Calculations on Sc3InSe6 in R3 with r2SCAN meta-GGA yield a formation energy from the elements of -1.59 eV per atom.
Calculations on orthorhombic palladium disulfide with r2SCAN+rVV10 yield an incompressibility of 53 GPa.
With r2SCAN meta-GGA, we obtain for a zircon-type lutetium orthovanadate(100) slab in I4₁/amd a VBM depth below vacuum of 7.68 eV.
With GGA-PBEsol, we obtain for a Ga₂GeTe(102) slab in I-42d a surface energy γ of 0.61 J m⁻².
With HSE06 hybrid DFT, we obtain for Ti₅Sr₄Si₄O₂₂ in C2/m a calculated electronic band gap of 3.58 eV.
Calculations on a Cd₃Ti₄(114) slab in I4/mmm with GGA-PBEsol yield an E_vac − EF of 3.87 eV.
With the RPA on the bulk modulus (on r2SCAN's orbitals), we obtain for hafnium tin carbide MAX phase a bulk modulus K calculated within the RPA of 153 GPa. Measurements on Hf2SnC (P63/mmc) find a bulk modulus of 169 GPa (MAX phase).
Calculations on rutile germanium dioxide with HSE06 hybrid DFT yield a lattice thermal conductivity κa at 300 K (Boltzmann transport, HSE06 hybrid functional) of 38.29 W/m·K, a κL along b at 300 K (BTE, HSE06) of 38.29 W/m·K, a c-axis κl at T = 300 K obtained by solving the BTE at the HSE06 level of 62.81 W/m·K, a phonon mean-free-path at a normalised accumulated thermal conductivity of 0.5 at 300 K (Peierls–Boltzmann equation, HSE06) of 64.1 nm, a mean phonon thermal conductivity κph at 300 K for isotopically pure material (Boltzmann transport, HSE06) of 48.94 W/m·K and a fractional four-phonon scattering rate Γ4/Γ_tot of heat-carrying phonons at 300 K from the HSE06 Boltzmann transport equation (BTE) of 2.0 %. In experiments on GeO2 (P42/mnm), the thermal conductivity is 52.9 W/(m K) (film, 1100 nm, along c, 300 K, time-domain thermoreflectance).
With r2SCAN meta-GGA, we obtain for RhSbTe in P2₁3 a theoretical density of 8.73 g/cm³, an energy above the convex hull of competing phases of -59 meV/atom and a cohesive energy (E_coh) of 3.97 eV per atom. In the lab, RhSbTe (pyrite type) shows a density of 8.96 g/cm³ (298 K, X-ray density).
With phonons alone in r2SCAN, at 300 K, we obtain for Sc₃PS₂ in Immm a 300 K mean free path of conduction electrons of 6.94 nm and a ρph(300 K) from r2SCAN with any SOC correction of 18.79 μΩ cm.
With HSE06 hybrid DFT, we obtain for GaIn₃N₄ in Cm a formation energy from the elements of -0.04 eV per atom.
With r2SCAN+rVV10, we obtain for Zn₂HgPd₅ in I4/mmm a shear modulus μ of 53 GPa and an E-modulus of 144 GPa.